DFT results

[PET-OMAD-S (machine-learned potential)] As5Ga6Sb in R3, #146: elastic constant C44 = 29.19 GPa, Poisson's ratio (Hill average) = 0.252, Vickers hardness (empirical estimate) = 5.334 GPa
[EAM (force field)] AgCo4Pd3 in R-3m, #166: elastic constant C44 = 53.98 GPa, highest zone-centre vibration of the computed cell = 263.8 cm⁻¹, energy of mixing from CoAg and CoPd in the R-3m structure = 16.46 meV/atom, Poisson's ratio (Hill average) = 0.354, longitudinal speed of sound in a polycrystal = 5.109 km/s, transverse speed of sound in a polycrystal = 2.429 km/s
[PET-OMat-S+D3(BJ) (machine-learned potential)] AlAs3Ga4P2 in R3m, #160: elastic constant C44 = 37.19 GPa, Poisson's ratio (Hill average) = 0.257, Vickers hardness (empirical estimate) = 6.404 GPa, longitudinal speed of sound in a polycrystal = 5.357 km/s, transverse speed of sound in a polycrystal = 3.064 km/s, elastic Debye temperature = 362.9 K
[MACE-MPA-0+D3(BJ) (machine-learned potential)] PbSSeZn in P3m1, #156: elastic constant C44 = 3.60 GPa, Poisson's ratio (Hill average) = 0.310
[MACE-MPA-0 (machine-learned potential)] ZnSnCTe in R3m: elastic constant C44 = 8.61 GPa
[MACE-MPA-0+D3(BJ) (machine-learned potential)] As3In5Sb2 in R3m, #160: elastic constant C44 = 14.92 GPa
[DFT (r2SCAN)] Ag3LiO2 in R-3m, #166: elastic constant C44 = 6.18 GPa
[DFT (r2SCAN)] h-tungsten trioxide in P6/mmm, #191: elastic constant C44 = 64.79 GPa, Poisson's ratio (Hill average) = 0.239, longitudinal speed of sound in a polycrystal = 7.453 km/s, transverse speed of sound in a polycrystal = 4.367 km/s, elastic Debye temperature = 585.4 K; vs measured: WO3 (phase not stated): Debye temperature = 380 K (1 to 55 K, calorimetric, heat capacity)
[PET-OMAD-S+D3(BJ) (machine-learned potential)] LaYGeI2 in R3m: elastic constant C44 = 16.09 GPa, Poisson's ratio (Hill average) = 0.292
[DFT (PBEsol)] GaInSb2 in P3m1, #156 (remark: doubtful: the k-mesh, or the interpolation on it, may be too coarse): elastic constant C44 = 19.53 GPa, Poisson's ratio (Hill average) = 0.280, longitudinal speed of sound in a polycrystal = 3.704 km/s, transverse speed of sound in a polycrystal = 2.046 km/s, elastic Debye temperature = 214.9 K
[GFN1-xTB (tight binding)] CSi9Sn2 in P3, #143: elastic constant C44 = 34.58 GPa, highest zone-centre vibration of the computed cell = 587.2 cm⁻¹, energy of mixing from SnSi3 and CSi3 in the P3 structure = -34.88 meV/atom, Poisson's ratio (Hill average) = 0.308, longitudinal speed of sound in a polycrystal = 6.851 km/s, transverse speed of sound in a polycrystal = 3.605 km/s
[MACE-MPA-0 (machine-learned potential)] CHf2N3Zr2 in P-3m1, #164: elastic constant C44 = 104.1 GPa, Poisson's ratio (Hill average) = 0.262, longitudinal speed of sound in a polycrystal = 6.577 km/s, transverse speed of sound in a polycrystal = 3.733 km/s, elastic Debye temperature = 535.9 K
[bond-order (force field)] Cd5SeTe4 in R3m: elastic constant C44 = 15.43 GPa
[MACE-MPA-0 (machine-learned potential)] CrMnTe2 in R3m, #160: elastic constant C44 = 7.81 GPa, Poisson's ratio (Hill average) = 0.378, longitudinal speed of sound in a polycrystal = 3.271 km/s, transverse speed of sound in a polycrystal = 1.447 km/s, elastic Debye temperature = 153.4 K
[PET-OMAD-S (machine-learned potential)] AgGaSeTe in P3m1, #156: elastic constant C44 = 12.20 GPa, Poisson's ratio (Hill average) = 0.407, longitudinal speed of sound in a polycrystal = 3.404 km/s, transverse speed of sound in a polycrystal = 1.349 km/s, elastic Debye temperature = 162.3 K
[MACE-MPA-0 (machine-learned potential)] CoCu in P-3m1, #164: elastic constant C44 = 50.49 GPa
[MACE-MPA-0 (machine-learned potential)] ZrTi3VN5 in I4mm: elastic constant C44 = 102.0 GPa
[MACE-MPA-0 (machine-learned potential)] BrCl2Na3 in P-6m2, #187: elastic constant C44 = 2.85 GPa, Poisson's ratio (Hill average) = 0.331, longitudinal speed of sound in a polycrystal = 3.552 km/s, transverse speed of sound in a polycrystal = 1.784 km/s, elastic Debye temperature = 203.5 K
[PET-OMat-S (machine-learned potential)] BGaInP3 in P3m1, #156: elastic constant C44 = 28.61 GPa, Poisson's ratio (Hill average) = 0.298, Vickers hardness (empirical estimate) = 5.662 GPa, longitudinal speed of sound in a polycrystal = 5.621 km/s, transverse speed of sound in a polycrystal = 3.017 km/s, elastic Debye temperature = 373.5 K
[DFT (PBE)] beta-tin nitride in P6_3/m, #176 (remark: doubtful): elastic constant C44 = 33.27 GPa, Poisson's ratio (Hill average) = 0.352, Vickers hardness (empirical estimate) = 5.228 GPa, longitudinal speed of sound in a polycrystal = 5.154 km/s, transverse speed of sound in a polycrystal = 2.465 km/s, elastic Debye temperature = 320.0 K; vs measured: Sn3N4 (Fd-3m): Vickers hardness = 11 GPa (load 1 N)
[MACE-MPA-0+D3(BJ) (machine-learned potential)] Se5Te3W4 in P3m1, #156: elastic constant C44 = 14.54 GPa
[PET-OMat-S (machine-learned potential)] Ge6SiSn5 in P3m1, #156: elastic constant C44 = 26.33 GPa, Poisson's ratio (Hill average) = 0.236, Vickers hardness (empirical estimate) = 4.523 GPa
[PET-OMAD-S (machine-learned potential)] Pt2Si in I4/mmm (remark: doubtful): elastic constant C44 = 55.03 GPa, Poisson's ratio (Hill average) = 0.414, longitudinal speed of sound in a polycrystal = 4.261 km/s, transverse speed of sound in a polycrystal = 1.631 km/s, elastic Debye temperature = 222.1 K
[MACE-MPA-0 (machine-learned potential)] Al3RuTi2 in I-4m2, #119: elastic constant C44 = 88.46 GPa, Poisson's ratio (Hill average) = 0.275
[SevenNet-0 (machine-learned potential)] Bi3GaO6 in R3, #146: elastic constant C44 = 21.76 GPa, highest zone-centre vibration of the computed cell = 553.0 cm⁻¹, Poisson's ratio (Hill average) = 0.395, longitudinal speed of sound in a polycrystal = 3.425 km/s, transverse speed of sound in a polycrystal = 1.426 km/s, elastic Debye temperature = 195.0 K
[EAM (force field)] FeNiPt in P3m1, #156: elastic constant C44 = 44.55 GPa, Poisson's ratio (Hill average) = 0.372, longitudinal speed of sound in a polycrystal = 4.066 km/s, transverse speed of sound in a polycrystal = 1.836 km/s, elastic Debye temperature = 268.2 K
[DFT (PBEsol)] Al3O6Sc in R3, #146: elastic constant C44 = 117.2 GPa, Poisson's ratio (Hill average) = 0.268, longitudinal speed of sound in a polycrystal = 9.750 km/s, transverse speed of sound in a polycrystal = 5.486 km/s, elastic Debye temperature = 866.0 K
[MACE-MPA-0 (machine-learned potential)] NiAg3Al6 in P-3m1: elastic constant C44 = 19.95 GPa, highest zone-centre vibration of the computed cell = 326.6 cm⁻¹, energy of mixing from Ag2Al3 and Ni2Al3 in the P-3m1 structure = 32.00 meV/atom, Poisson's ratio (Hill average) = 0.368, longitudinal speed of sound in a polycrystal = 4.745 km/s, transverse speed of sound in a polycrystal = 2.167 km/s
[MACE-MPA-0+D3(BJ) (machine-learned potential)] ScAlO3 (scandium aluminate) in R-3, #148: elastic constant C44 = 102.9 GPa, highest zone-centre vibration of the computed cell = 695.6 cm⁻¹, Poisson's ratio (Hill average) = 0.289, longitudinal speed of sound in a polycrystal = 9.216 km/s, transverse speed of sound in a polycrystal = 5.018 km/s, elastic Debye temperature = 771.1 K; vs measured: ScAlO3 (perovskite, Pnma): longitudinal speed of sound = 10.08 km/s (isotropic aggregate), transverse speed of sound = 5.72 km/s (isotropic aggregate)
[SevenNet-l3i5 (machine-learned potential)] CdPbPt in P4/nmm, #129: elastic constant C44 = 15.24 GPa
[PET-OMat-S (machine-learned potential)] As2GaIn2P in P3m1, #156: elastic constant C44 = 26.08 GPa, Poisson's ratio (Hill average) = 0.272, Vickers hardness (empirical estimate) = 4.332 GPa, longitudinal speed of sound in a polycrystal = 4.291 km/s, transverse speed of sound in a polycrystal = 2.400 km/s, elastic Debye temperature = 266.2 K
[PET-OMAD-S (machine-learned potential)] chalcopyrite CuInSe2 in I-42d: elastic constant C44 = 29.91 GPa, Poisson's ratio (Hill average) = 0.350, longitudinal speed of sound in a polycrystal = 3.871 km/s, transverse speed of sound in a polycrystal = 1.857 km/s, elastic Debye temperature = 215.3 K; vs measured: Poisson's ratio = 0.35 (polycrystal, 295 K, from pulse-echo speeds of sound), longitudinal speed of sound = 3.77 km/s (diamond-like, literature experiment), transverse speed of sound = 1.982 km/s (polycrystal, 295 K, ultrasonic pulse-echo), Debye temperature = 218 K (chalcopyrite)